Simulation summary

compound & space group & measured & method & result \\
\hline
wurtzite CdS & P63mc & electronic permittivity 5.3 (hexagonal, 298 K) & r2SCAN+rVV10 and r2SCAN & mean electronic permittivity 5.39 \\
cubic MgLi2Si & #215 & - & r2SCAN meta-GGA & mean electronic permittivity 14.58 \\
tetragonal CrCu2Se4 & #121 & - & r2SCAN+rVV10 and r2SCAN & mean electronic permittivity 11.04 \\
Ca3ZnO4 & P4/mmm & - & r2SCAN meta-GGA & mean electronic permittivity 3.91 \\
hexagonal SnAgLa3Se7 & #173 & - & r2SCAN meta-GGA & mean electronic permittivity 8.10; mean static permittivity 16.7; mean polar phonon 22 meV; mean phonon 15 meV \\
monoclinic Ga2Se5 & #12 & - & r2SCAN+rVV10 and r2SCAN & mean electronic permittivity 8.96 \\
hexagonal Al3HoC3 & #194 & - & r2SCAN meta-GGA & mean electronic permittivity 10.19 \\
monoclinic Cd3O2S & #9 & - & r2SCAN meta-GGA & mean electronic permittivity 6.55 \\
tetragonal CdAg2SiS4 & #121 & - & r2SCAN meta-GGA & mean electronic permittivity 5.90; mean static permittivity 9.0; mean polar phonon 31 meV; mean phonon 25 meV \\
Ba3SnO5 & I4/mcm & - & r2SCAN meta-GGA & mean electronic permittivity 3.86 \\
monoclinic GaCdCuS3 & #8 & - & r2SCAN meta-GGA & mean electronic permittivity 7.17 \\
AgInSeS & Cc & - & r2SCAN+rVV10 and r2SCAN & mean electronic permittivity 7.41 \\
rhombohedral Mg3SnC4O12 & #155 & - & r2SCAN meta-GGA & mean electronic permittivity 3.09 \\
monoclinic K3NbOHF7 & #15 & - & r2SCAN meta-GGA & mean electronic permittivity 2.07 \\
PbSbO2I & Cmcm & - & r2SCAN meta-GGA & mean electronic permittivity 6.20; mean static permittivity 27.7; mean polar phonon 30 meV; mean phonon 25 meV \\
orthorhombic strontium tungstate & #36 & - & r2SCAN meta-GGA & mean electronic permittivity 4.57 \\
tetragonal Sn2ZnBeAs4 & #121 & - & r2SCAN meta-GGA & mean electronic permittivity 12.69 \\
hexagonal CuBaAs & #187 & - & r2SCAN+rVV10 and r2SCAN & mean electronic permittivity 12.03 \\
NbO2 & P21/c & NbO2 (low-temperature phase (distorted rutile), I41/a): electronic permittivity 7.2 (in the basal plane, 298 K, IR reflectance oscillator fit); NbO2 (low-temperature tetragonal, I41/a): static permittivity 17.5 (along c, 298 K, IR reflectance oscillator fit) & r2SCAN meta-GGA & mean electronic permittivity 10.70; mean static permittivity 28.6; mean polar phonon 62 meV; mean phonon 45 meV \\
orthorhombic indium(III) selenide & #44 & In2Se3 (phase not stated): electronic permittivity 9.53 & r2SCAN+rVV10 and r2SCAN & mean electronic permittivity 7.04 \\
orthorhombic Nb2Ti2Y4O15 & #44 & - & r2SCAN meta-GGA & mean electronic permittivity 5.46 \\
delta-magnesium borohydride & - & - & r2SCAN meta-GGA & mean electronic permittivity 2.62 \\
Cu2ZnSnS4 & I-4 & electronic permittivity 7 (room-temperature ellipsometry) & r2SCAN meta-GGA & mean electronic permittivity 9.28 \\
Zn2In2S5 & R3m & - & r2SCAN+rVV10 and r2SCAN & mean electronic permittivity 7.21 \\